Computed values

PET-OMat-S (machine-learned potential) run on L21 NbRu2Al, +1.5% biaxial strain in the (001) plane (remark: without LO-TO splitting) finished: top zone-centre optical mode = 295 1/cm
HSE12s run on Ca2Pb3Bi2O2 (P-4m2) (remark: without LO-TO splitting) finished: top zone-centre optical mode = 327 1/cm
PET-MAD-S 1.6 (machine-learned potential) run on LaRhAsF (P4/nmm) (remark: without LO-TO splitting) finished: top zone-centre optical mode = 250 1/cm
rVV10 run on α-N (Pa-3), at 3 GPa (remark: without LO-TO splitting) finished: top zone-centre optical mode = 2378 1/cm; vs measured: N2 (Pa-3) at ambient pressure: highest zone-centre phonon 2328 cm⁻¹ (Raman)
PET-OMAD-S (machine-learned potential) run on Zr2GaSb3 (P-4m2) (remark: without LO-TO splitting) finished: top zone-centre optical mode = 203 1/cm
PET-MAD-S 1.6 (machine-learned potential) run on Ga4NAs3 (Pmm2), on the lattice of Ga4NP3 (remark: without LO-TO splitting) finished: top zone-centre optical mode = 593 1/cm
PBEsol run on famatinite-type In3GaAs4 (I-42m) (remark: without LO-TO splitting) finished: top zone-centre optical mode = 243 1/cm
GFN1-xTB (tight binding) run on In4GaAlN6 (P3m1) (remark: without LO-TO splitting) finished: top zone-centre optical mode = 514 1/cm